Calculated properties

When monoclinic PbHgP2Se6 (P2_1) is calculated with r²SCANh, the volume per atom is 28 Å³/atom.
We ran r²SCAN on orthorhombic LuNiAl4 (Cmcm) and found that its volume per atom is 17 Å³/atom.
We ran r²SCAN on cubic Dy3S4 (I-43d) and found that its volume per atom is 20 Å³/atom.
We ran r²SCAN+rVV10 on hexagonal Li8PtN2 (P6/mmm) and found that its volume per atom is 12 Å³/atom.
We ran r²SCAN on cubic Ca2CdIn (Fm-3m) and found that its volume per atom is 28 Å³/atom.
We ran r²SCAN+rVV10 on tetragonal BaMnGe (P4/nmm) and found that its volume per atom is 26 Å³/atom. Experiment gives it a volume of 26.73 Å³/atom (diffraction).
When trigonal Tl3In3TeS2 (P31m) is calculated with r²SCAN, the volume per atom is 30 Å³/atom.
When Li5H3 (P-3m1) is calculated with rev-vdW-DF2, the volume per atom is 11 Å³/atom.
We ran r²SCAN on tetragonal CaIr2Si2 (I4/mmm) and found that its volume per atom is 17 Å³/atom.
We ran r²SCAN on orthorhombic LiMnB4 (Immm) and found that its volume per atom is 8 Å³/atom.
We ran r²SCAN on orthorhombic KTi3Bi3Te (Fmmm) and found that its volume per atom is 26 Å³/atom.
We ran r²SCAN on magnesium aluminate spinel and found that its volume per atom is 9 Å³/atom. When MgAl2O4 (Fd-3m) is measured, the volume is 9.42 Å³/atom (diffraction).